Calculated properties

- HfCrP in Pnma, (001) surface, 11.2 Å film: PBEsol+SOC WF 4.0 eV
- scheelite-type calcium molybdate in #88: HSE06+BSE binding energy of the lowest Q = 0 exciton 1.458 eV, lowest bright exciton energy 3.920 eV, n(589 nm) with excitonic effects 2.047; vs measured: refractive index 1.974 (powellite, tetragonal, at 589 nm)
- BaAlBO$_3$F$_2$ in #176: hybrid DFT (HSE06) a 4.889 angstrom, c lattice constant 9.481 angstrom; vs measured: a = 4.882, c = 9.398 Å (diffraction)
- Na$_2$MnSiSe$_4$ in #81, neutral manganese monovacancy (site 2 of 2), 32-atom host supercell: PBEsol+DMFT largest long-lived d-shell local moment in the paramagnetic state 4.813 μ_B, max. d-shell μ$_{inst}$ 4.832 μ_B
- scandium zinc cadmium silicide Sc$_6$Zn$_2$Cd$_3$Si in #38: DFT-PBEsol calculated bandgap energy 0.0 eV
- wurtzite BP in P63mc, Pd substituting for B, 1 in 36: hybrid DFT (HSE06) (remark: doubtful: it includes the strain energy of another functional's geometry) ΔE$_{sub}$ 3.8 eV
- potassium erbium telluride KErTe$_2$ in #166, (11$\bar{2}$0) face, t$_{film}$ = 4.4 Å: BEEF-vdW (remark: doubtful: it includes the strain energy of another functional's geometry) surface energy per unit area 0.3 J/m2
- H2CoO2 in P-3m1: DFT (LDA) DOS near E$_F$ (about ±0.2 eV) 0.903 states/eV per atom, spin polarisation in the vicinity of the Fermi level -99.94 %, largest atomic spin magnetic moment 2.552 μ_B
- PtNiCu$_3$ intermetallic in #44: r2SCAN+rVV10 calculated bandgap energy 0.0 eV
- NiV$_2$O$_6$ (nickel metavanadate) in #15, (001) face, t$_{film}$ = 5.3 Å: DFT (r2SCAN) net magnetic moment μ 0.2 μB per atom
- cubic BAs in F-43m, Cd substituting for B, 1 in 27: DFT (r2SCAN) a 4.835 angstrom, mean distance between the dopant and its 4 nearest neighbours 2.392 angstrom, relative change in mean atomic volume 3.097 %
- HgC$_4$N$_2$H$_4$Br$_2$(100) surface in #12, t$_{film}$ = 6.0 Å: DFT (r2SCAN) surface energy per unit area 0.1 J/m2
- magnesium nickel oxide MgNiO$_3$ in #62, (001) face, t$_{film}$ = 4.9 Å: DFT (LDA) E$_{vac}$ − E$_{CBM}$ 6.0 eV
- Sc$_4$CSe$_3$ in #65, neutral scandium monovacancy (12-fold site), 32-atom host supercell: DFT (r2SCAN) DOS near E$_F$ (about ±0.4 eV) 0.323 states/eV per atom
- TiCoPtAl intermetallic in #160, palladium replacing platinum, 1/8 substitution: DFT (r2SCAN) net magnetic moment of the simulation cell (spin only) 0.000 μ_B, largest atomic spin magnetic moment 1.673 μ_B
- SrO (strontia), thin film exposing the (10$\bar{1}$1) face, about 15 Å thick, with selenium in place of the outermost oxygen: DFT-PBEsol calculated minimum direct band gap 0.860 eV
- Mg$_3$Y$_2$Au$_4$ intermetallic in #164, (10$\bar{1}$0) face, t$_{film}$ = 12.3 Å: DFT (r2SCAN) (remark: doubtful: the cell's symmetry or starting geometry may have kept it from a lower structure) surface energy per unit area 1.1 J/m2
- VMo intermetallic in #129, (100) face, t$_{film}$ = 12.2 Å: DFT (r2SCAN) mean nearest-neighbour distance 2.563 angstrom, z$_{max}$ − z$_{min}$ of the slab's atomic positions 10.59 angstrom, shortest interatomic distance d$_{min}$ 2.483 angstrom
- Sc2Ni2Zn in Immm: DFT-PBEsol volume 15 A^3/atom
- NiAuSn$_2$ intermetallic in #59, (001) face, t$_{film}$ = 9.0 Å: HSE03 calculated bandgap energy 0.0 eV
- ordered Cd$_{0.4}$Zn$_{0.6}$S$_{0.4}$Te$_{0.6}$ in #8, indium replacing cadmium (next to 4 Te), 1/6 substitution: TASK (remark: doubtful: the moment doesn't fit the electron count, so bands are partly filled on this k-mesh) net magnetic moment of the simulation cell (spin only) 0.778 μ_B, largest atomic spin magnetic moment 0.151 μ_B
- YNb3Fe8 in P3m1, neutral Fe vacancy (next to 6 Fe, 3 Nb and 3 Y), 36-atom cell, from the pure elements: r2SCAN+rVV10 (remark: doubtful: it includes the strain energy of another functional's geometry) E$_f$ 2.2 eV
- Ca3Ir2Ga in R-3c, Li substituting for Ga, 1 in 4: DFT-PBEsol DOS near E$_F$ (about ±0.4 eV) 0.477 states/eV per atom
- manganese nickel selenide MnNiSe$_2$ in #164: hybrid DFT (HSE06) (remark: doubtful) largest atomic spin magnetic moment 4.434 μ_B
- Zr$_4$NiGa intermetallic in #124, (101) face, t$_{film}$ = 8.2 Å: PET-OMat-S (machine-learned potential) surface energy per unit area 1.6 J/m2
- ordered In$_{0.8}$Ga$_{0.2}$P$_{0.8}$As$_{0.2}$ in #119: GW (G0W0@PBEsol) calculated largest eigenvalue gap in the neighborhood of the Fermi level 0.977 eV, calculated ε(lowest unoccupied) − ε(highest occupied) 0.977 eV
- CsCl-type iron monosilicide(110) surface, t$_{film}$ = 9.7 Å: hybrid DFT (HSE06) (remark: doubtful: it includes the strain energy of another functional's geometry) surface energy per unit area 2.2 J/m2
- titanium chromium aluminum carbide TiCrAlC in #187: r2SCAN+rVV10 calculated bandgap energy 0.0 eV
- ordered CdS$_{0.75}$Se$_{0.25}$ in #160, mercury replacing cadmium (site 1 of 8), 1/24 substitution: DFT (LDA) (remark: doubtful: it includes the strain energy of another functional's geometry) ΔE$_{sub}$ 0.8 eV
- K$_2$HfH$_4$F$_2$ in #38: SevenNet-l3i5 (machine-learned potential) Debye characteristic temperature from elastic data 284.1 K
- MgZn2P2, (11-20) film, about 8 Å thick (on the ordered crystal's own axes): OFR2 ionisation energy 4.6 eV
- Pt$_4$Sn intermetallic in #87, (101) face, t$_{film}$ = 10.2 Å: vdW-DF2 DOS near E$_F$ (about ±0.2 eV) 0.888 states/eV per atom